According to GGA-PBEsol, β-silicon nitride (-2% uniaxial strain along [0001]) (remark: without LO-TO splitting) has a maximum zone-center phonon frequency (no LO-TO splitting) of 1060 cm^-1. Experimentally, unstrained Si3N4 (beta, P63/m) has a highest zone-centre phonon of 1045 cm⁻¹ (ceramic, 300 K, micro-Raman).
At the MACE-MPA-0 (machine-learned potential) level, cubic Cu4YLi in F-43m (remark: without LO-TO splitting) shows a maximum zone-center phonon frequency (no LO-TO splitting) of 261 cm^-1.
According to GGA-PBEsol, Mg2In3GaO8 in R-3m (-3.6% biaxial strain in the (11-20) plane, other dimensions held) (remark: without LO-TO splitting) has a maximum zone-center phonon frequency (no LO-TO splitting) of 675 cm^-1.
According to r²SCAN, tetragonal CoRuZrSc in P4mm (-1.2% biaxial strain in the (100) plane) (remark: without LO-TO splitting) has a maximum zone-center phonon frequency (no LO-TO splitting) of 318 cm^-1.